Computed values

Q: What does CHGNet 0.3.0 (machine-learned potential) give for HfMn6Sn6 (P6/mmm)?
A: The volume is 17.4 Å³/atom.

Q: What does PET-OMAD-S (machine-learned potential) give for ZrTi3Si4 (Pm)?
A: The shear modulus (Hill average) is 94.41 GPa and the Young's modulus (Hill average) is 232.0 GPa.

Task: estimate the PET-OMat-S (machine-learned potential) result for monoclinic Cu4O2SeS (P2) (-0.75% biaxial strain in the (001) plane).
Answer: volume 14.6 Å³/atom

Task: estimate the mBJ result for Ba2LaRuO6 (R-3).
Answer: largest spin moment on one atom 2.123 μB
Experimentally, Ba2LaRuO6 (P-1) has an ordered moment of 1.96 μB (powder, for Ru, neutron diffraction).

Task: estimate the GGA-PBE result for Na3CuBr4 (P-43m) (remark: doubtful).
Answer: hole mass (harmonic mean over directions) 4.388 m_e

Task: estimate the LAK result for NaAgH2O2 (Pma2).
Answer: calculated smallest direct gap 1.947 eV

Q: What does GGA-PBE give for orthorhombic TiSi (titanium monosilicide) (Cmmm)?
A: The bulk modulus is 130 GPa.

Task: estimate the GFN1-xTB (tight binding) result for Nb (Fm-3m).
Answer: volume 19.1 Å³/atom
Experiment gives Nb (Im-3m) a volume of 18.07 Å³/atom (diffraction).

Task: estimate the PET-OMat-S (machine-learned potential) result for orthorhombic NbAl (Cmmm).
Answer: shear modulus (Hill average) 69.24 GPa, Young's modulus (Hill average) 179.5 GPa, Poisson's ratio (Hill average) 0.296, longitudinal speed of sound in a polycrystal 6.379 km/s, transverse speed of sound in a polycrystal 3.434 km/s and elastic Debye temperature 444.3 K

Q: What does r²SCAN+D3(BJ)-ATM give for monoclinic TaIrO4 (P2_1/c)?
A: The volume is 10.2 Å³/atom.

Q: What does rev-vdW-DF2 give for HfPtS4 (P3m1)?
A: The volume is 20.9 Å³/atom.

Q: What does GW (G0W0@PBEsol) give for orthorhombic AlB2N3 (Imm2) (+2.25% shear strain between [010] and [001])?
A: The calculated smallest direct gap is 4.820 eV.

Q: What does GGA-PBE give for cubic LiPd2Cu (Fm-3m) (remark: doubtful: differences from other cells or methods may come from unequal k-meshes, smearings or other settings; without LO-TO splitting)?
A: The highest zone-center phonon is 375 cm-1.

Task: estimate the PET-OMat-S (machine-learned potential) result for rock salt cesium chloride (Fm-3m).
Answer: shear modulus (Hill average) 6.14 GPa, Young's modulus (Hill average) 15.88 GPa, elastic constant C11 27.31 GPa, elastic constant C12 5.55 GPa, elastic constant C44 4.10 GPa and Poisson's ratio (Hill average) 0.293
Experiment gives CsCl (Pm-3m) a shear modulus of 10.1 GPa (298 K, Hill average of single-crystal elastic constants, ultrasonic) and a Young's modulus of 25 GPa. Experiment gives CsCl (cubic, Pm-3m) a Poisson's ratio of 0.27 (293 K, polycrystal average from single-crystal data).

Task: estimate the GGA-PBEsol result for tetragonal RbMnSb (P4/nmm) (+1.5% biaxial strain in the (001) plane).
Answer: lattice constant a 4.634 Å, lattice constant c 8.424 Å, density 4.813 g/cm³, mean distance to the nearest neighbour 3.019 Å, shortest distance from Sb to its first shell of neighbours 2.735 Å and longest distance from Sb to its first shell of neighbours 2.735 Å
Experimentally, unstrained RbMnSb (P4/nmm) has a = 4.733, c = 8.464 Å (diffraction).

Q: What does GGA-PBEsol give for monoclinic RbNaBi2F8 (P2/m)?
A: The formation energy is -2.54 eV/atom.